Calculated properties

Ca2NiSbO6 (P-1) / r²SCAN+U / conduction-band density-of-states effective mass: 6.5 m₀ / conduction-band effective DOS at 300 K: 4.1e+20 cm⁻³ / ΔE to next CB (same spin): 0.00 eV / ΔE from CBM to opposite-spin CBM: 1.42 eV / hole effective mass m_h*: 1.2 m₀ / density-of-states mass m_d* for holes: 0.95 m₀
HfPSe (Immm) / HSE06 / calculated E_gap: 0.00 eV
Hg2SbBr (Pmma) / r²SCAN+rVV10 / EFG tensor eigenvalue V_zz for Sb: 8.23 ×10²¹ V/m² / quadrupole asymmetry parameter for antimony: 0.65 / absolute value of eQV_zz/h at the antimony nucleus: 108 MHz / highest Sb NQR frequency: 30.3 MHz / EFG tensor eigenvalue V_zz for Br: 17.8 ×10²¹ V/m² / quadrupole asymmetry parameter for bromine: 0.02
LaSc4S6 (Cmcm) / r²SCAN / Sc–S nearest-neighbor distance: 2.58 Å / La–S nearest-neighbor distance: 2.85 Å
K2Po(OH)6 (R-3) / r²SCAN / energy above the convex hull: 5 meV/atom / cohesion energy: 3.58 eV atom⁻¹ / mass per unit volume: 3.79 g cm⁻³ / formation energy per atom including spin-orbit coupling: -1.208 eV atom⁻¹
Tl2Sr3I8 (C2/m) / r²SCAN+rVV10 / average Bader volume per Tl atom: 34.7 Å^3 / average Bader volume per Sr atom: 20.4 Å^3 / average Bader volume per I atom: 56.2 Å^3
Ca2Au4ZnSn3 (P-4m2) / r²SCAN / real permittivity ε′ at 633 nm: -3.6 / imaginary part of the dielectric constant at a wavelength of 633 nm: 16
C6H14Cl2N2O2Pt (Pc) / r²SCAN+rVV10 / atomic volume: 9.9 Å³ per atom [measured: volume 10.52 Å³/atom (100 K, diffraction)]
CePuBr5 (P21/m) / r²SCAN+rVV10 / density of states at the Fermi level: 0.35 per eV per atom
LaCu9Sn4 (I4/mcm) / r²SCAN / avg. Bader charge (La): 1.54 e / avg. Bader charge (Cu): -0.17 e / avg. Bader charge (Sn): 0.00 e
Ba2La2O5 (Pnma) / r²SCAN / EFG tensor eigenvalue V_zz for Ba: 11.0 ×10²¹ V/m² / quadrupole asymmetry parameter for barium: 0.90 / absolute value of eQV_zz/h at the barium nucleus: 62.6 MHz / highest Ba NQR frequency: 35.3 MHz
AgZnIn (P3m1) / r²SCAN / Ag-4d N(E_F) per eV per Ag atom: 0.048 / Zn-3d N(E_F) per eV per Zn atom: 0.007 / In-5s N(E_F) per eV per In atom: 0.11 / In-5p N(E_F) per eV per In atom: 0.36